Computed values

When TiSi3O8 in P3 is calculated with HSE06, the computed band gap is 6.1 eV.

When Sc2GaAl3N6 in Cm (+2% [001] uniaxial strain) is calculated with r²SCAN+rVV10, the computed band gap is 3.6 eV.

When Sc8AlInN10 in R-3m (at 9 GPa) is calculated with HSE06, the computed band gap is 1.1 eV.

When MgO is calculated with PBEsol, the computed band gap is 4.7 eV. Experiment gives it a band gap of 8.0 eV (probably optical gap).

We ran PBEsol on matlockite (PbFCl) in P4/nmm and found that its computed band gap is 3.4 eV. Measurements on PbFCl (P4/nmm) find an optical gap of 4.59 eV (single crystal, transmission edge).

We ran PBEsol on GeSi7 in R3 (-0.5% biaxial strain in the (0001) plane) and found that its computed band gap is 0.0 eV.

We ran r2SCAN on K2AgLuCl6 in Fm-3m (at a pressure of 1 GPa) and found that its computed band gap is 4.1 eV.

We ran PBEsol on Ge3SiO8 in P2/m and found that its computed band gap is 1.8 eV.

We ran GLLB-SC on Ba2TiSnO6 in Amm2 (+2% uniaxial strain along [001]) and found that its computed band gap is 4.3 eV.

We ran HSE06@PBE on low quartz (SiO2) (+2% [11-20] uniaxial strain) and found that its computed band gap is 7.6 eV. In experiments on unstrained SiO2 (hexagonal, P3121), the band gap is 8.9 eV (direct).

We ran PBEsol on a 2D sheet of Pt2STe (uniaxially strained by -1% along a shortest lattice vector) and found that its computed band gap is 0.0 eV.

When YSc2InN4 in I-4m2 (uniaxial strain ∥ [001]: -3%, transverse dimensions constant) is calculated with LDA, the computed band gap is 0.5 eV.

We ran HSE06@PBE on ZrWO5 in I4mm and found that its computed band gap is 3.2 eV.

When GeBiSbSe4 in I-4m2 is calculated with LDA, the computed band gap is 0.0 eV.

We ran PBE0 on InGaAs2 in P3m1 (remark: doubtful: the run may have ended in a false, metastable or unconverged electronic or spin state) and found that its computed band gap is 0.0 eV. When Ga0.5In0.5As (alloy, F-43m) is measured, the band gap is 0.72 eV (polycrystal, 300 K, direct, n = 5e16 to 2.5e18 cm-3, photoconductivity).

We ran vdW-DF-cx on SbGaSe2Te in Cm and found that its computed band gap is 0.0 eV.